Compound & Space group & Case & experiment & Functional & Remark & Result \\
\hline
Cu$_{2}$ZnCdGa$_{2}$S$_{6}$ & P1 & - & - & HSEsol & - & bulk modulus 81 GPa \\
CrB-type YGe & Cmcm & - & band gap 0 eV (metallic, no gap) & HSE06 & - & theoretical E$_{g}$ 0.00 eV \\
lanthanum iridium germanide LaIr$_{4}$Ge$_{6}$ & I$\bar{4}$2m & (001) face, film thickness 13.4 Å & - & PBEsol & - & E$_{surf}$ 1.31 J m⁻² \\
Cd4Sn3GeAs8 & C2 & - & - & HSE06 & - & theoretical E$_{g}$ 0.26 eV \\
cesium lithium cadmium telluride CsLiCdTe$_{2}$ & I$\bar{4}$m2 & - & - & PBEsol & - & hole conductivity effective mass (directional harmonic mean) 0.421 m0; modulus of rigidity (Hill average) 12.44 GPa; Young's modulus (Voigt–Reuss–Hill average) 31.00 GPa; c$_{11}$ 45.21 GPa; c$_{12}$ 8.12 GPa; c$_{13}$ 12.31 GPa \\
Zn$_{5}$S$_{3}$Se$_{2}$ & C2 & - & - & optB88-vdW & doubtful: it includes the strain energy of another functional's geometry & formation energy per atom -0.84 eV atom⁻¹ \\
intermetallic CsRbHg$_{2}$ & P$\bar{1}$ & - & - & PET-MAD-S 1.6 (machine-learned potential) & - & average volume per atom 43.7 A^3/atom \\
Ba2Sb3AsP2 & P1 & - & - & PBEsol & - & formation energy per atom -0.54 eV atom⁻¹ \\
rhodium palladium silicide Rh$_{2}$PdSi$_{2}$ & P4/mbm & - & - & SevenNet-0 (machine-learned potential) & - & lowest zone-center optical phonon frequency (negative if imaginary) 44.65 1/cm \\
titanium cobalt nickel silicide TiCo$_{2}$NiSi$_{2}$ & Pmn2$_{1}$ & (100) face, film thickness 7.2 Å & - & r²SCAN & - & E$_{surf}$ 2.42 J m⁻² \\
MgIn5Se8 & I-4m2 & neutral In vacancy (4-fold site), 28-atom cell & - & r²SCAN & - & mean radial displacement of the defect's first coordination shell (positive outward) 0.003 Å; maximum host-atom displacement 0.097 Å \\
intermetallic Pt$_{2}$Pd & I4/mmm & - & - & HISS & - & density of electronic states g(E) within roughly 0.4 eV on either side of the Fermi level 1.021 states/eV per atom \\
rock-salt InAs & Fm-3m & Ru substituting for In, 1 in 16 & - & HISS & - & density of electronic states g(E) within roughly 0.4 eV on either side of the Fermi level 0.425 states/eV per atom \\
intermetallic PdCu$_{8}$ & I4/mmm & - & - & r²SCAN & - & average volume per atom 11.9 A^3/atom \\
Ge$_{2}$PtS$_{2}$Te$_{2}$ & - & V$_\text{Ge}^{×}$ defect in a sheet, supercell of 35 atoms & - & r²SCAN & - & thickness excluding van der Waals radii 6.160 Å; mean radial displacement of the defect's first coordination shell (positive outward) 0.040 Å; maximum host-atom displacement 0.751 Å \\
francium zinc selenide Fr$_{2}$ZnSe$_{2}$ & Ibam & Ga$_\text{Zn}$ defect, 1-in-6 replacement & - & HSE06 & doubtful: it includes the strain energy of another functional's geometry & substitution energy 1.31 eV \\
cesium rubidium silver arsenide Cs$_{2}$RbAg$_{3}$As$_{2}$ & R$\bar{3}$m & - & - & LDA & - & average volume per atom 29.5 A^3/atom \\
intermetallic RuCo$_{2}$Al$_{3}$ & P4/mmm & (110) face, film thickness 8.2 Å & - & LDA & - & density of electronic states g(E) within roughly 0.2 eV on either side of the Fermi level 0.911 states/eV per atom \\
Heusler TaCo$_{2}$Al & - & Pb$_\text{Al}$ defect, 1-in-8 replacement & - & rMS-RPBEl & - & density of electronic states g(E) within roughly 0.4 eV on either side of the Fermi level 0.197 states/eV per atom; spin polarisation in the vicinity of the Fermi level 95.90 %; cell spin magnetic moment 17 μB; maximum site-projected spin moment 1.155 μB \\
In6NSb2PAs2 & Cm & - & - & PET-MAD-S 1.6 (machine-learned potential) & - & average volume per atom 27.3 A^3/atom \\
intermetallic RbNaTlBi & - & (11$\bar{2}$0)-oriented film, roughly 11 angstroms thick, using the ordered phase's crystallographic axes & - & LDA & - & ionisation energy 3.19 eV \\
InCrGaF6 & C2 & neutral H interstitial, 27-atom cell & - & PBEsol & - & cell spin magnetic moment 11 μB; maximum site-projected spin moment 3.159 μB \\
YInO3 & P63cm & Si substituting for O (site 3 of 4), 1 in 18 & undoped YInO3 (P63cm): band gap 3.8 eV (powder, diffuse reflectance edge) & r²SCAN & - & theoretical maximum bandgap in the neighbourhood of the Fermi energy 1.743 eV; theoretical E$_{LUMO}$ − E$_{HOMO}$ 0.030 eV \\
Si$_{3}$CO$_{8}$ & C2 & - & - & HSE06 & - & theoretical E$_{g}$ 8.00 eV \\